DFT results

tetragonal Ca$_2$CdSnS$_4$ (calcium cadmium tin sulfide) in I4/mmm / vdW-DF-cx / net magnetization 0.00 μB/atom
ThIr3Si2 in P6/mmm / r2SCAN / net magnetization 0.00 μB/atom
orthorhombic ScTiGe (scandium titanium germanide) in Pnma / PBEsol (remark: the magnetic order is undecided) / net magnetization 0.31 μB/atom
CLYC (Cs$_2$LiYCl$_6$) / PBE / net magnetization 0.00 μB/atom
cubic Ho-Os-Ga compound HoOsGa$_3$ in Pm$\bar{3}$m / r2SCAN / formation enthalpy -0.55 eV per atom
hexagonal Sc-Co-Sn compound ScCoSn in P6$_3$mc / r2SCAN / maximum on-site magnetic moment 1.51 Bohr magnetons / saturation magnetic polarisation J$_s$ 0.00 T / absolute value of the spin polarization at E$_F$ 0.0 % / min(E$_{non}$-FM) − E$_{FM}$ -75 meV per magnetic atom
Zn2SiS4 in I-42m / DD-RSH-CAM with spin-orbit coupling / calculated band gap 4.84 eV
tetragonal SrTc$_2$P$_2$ (strontium technetium phosphide) in I4/mmm / PBE / net magnetization 0.00 μB/atom
Cs2MgMnF6 in P-6m2 / r2SCAN+U / maximum on-site magnetic moment 4.28 Bohr magnetons / saturation magnetic polarisation J$_s$ 0.00 T / min(E$_{non}$-FM) − E$_{FM}$ -2 meV per magnetic atom
tetragonal BaZnSi (barium zinc silicide) in P4/nmm / r2SCAN / average volume per atom 25.7 A^3/atom [experimental value: BaZnSi (P63/mmc): volume = 26.90 Å³/atom (diffraction)]
monoclinic EuSiSe$_3$ in P2$_1$ / r2SCAN+U, with Eu²⁺ and U = 5 eV / bottom of the unoccupied 4f states (r2SCAN+U) 9.8 eV / top of the occupied 4f states (r2SCAN+U) -0.7 eV
orthorhombic ScOsBe$_2$B$_2$ (scandium osmium beryllium boride) in Cmmm, spin polarization neglected / r2SCAN / average volume per atom 10.6 A^3/atom
inverse spinel Mn$_2$FeO$_4$ in Imma, transition: Curie / r2SCAN linear response / paramagnetic Curie temperature θ$_p$ from linear-response theory -821 K
Er1 Rh2 Si2 in I4/mmm / PBE (remark: 4f moments left out) / net magnetization 0.00 μB/atom
Sr2CdAs2 in Cmc21 / PBE / calculated density 4.93 g/cc / energy above the lowest-energy combination of other phases -72 meV atom⁻¹ / atomisation energy per atom 2.95 eV per atom
triclinic CsInSn$_2$Te$_6$ (cesium indium tin telluride) in P1 / HSEsol / net magnetization 0.00 μB/atom
orthorhombic CsAgLaBrCl$_4$ in Ima2 / r2SCAN+rVV10 / calculated direct band gap 3.65 eV
rhombohedral PdGeI$_6$ in R$\bar{3}$ / rev-vdW-DF2 / calculated band gap 0.00 eV
FeOsF6 in P-1 / r2SCAN+U / net magnetization 0.00 μB/atom
hexagonal Sc$_6$RhTe$_2$ (scandium rhodium telluride) in P$\bar{6}$2m / PBE / formation enthalpy -0.79 eV per atom
orthorhombic YBiSe$_3$ (yttrium bismuth selenide) in Pna2$_1$ / r2SCAN+rVV10 / net magnetization 0.00 μB/atom
tetragonal NaCrCl$_3$ (sodium chromium chloride) in I4/mcm / r2SCAN+U+rVV10 / formation enthalpy -1.55 eV per atom
monoclinic LiBH$_4$ in Cc / r2SCAN / formation enthalpy -0.36 eV per atom [experimental value: LiBH4 (Pnma): formation enthalpy = -190.8 kJ/mol (298 K)]
EuRhGa2 in Cmcm / r2SCAN / calculated band gap 0.00 eV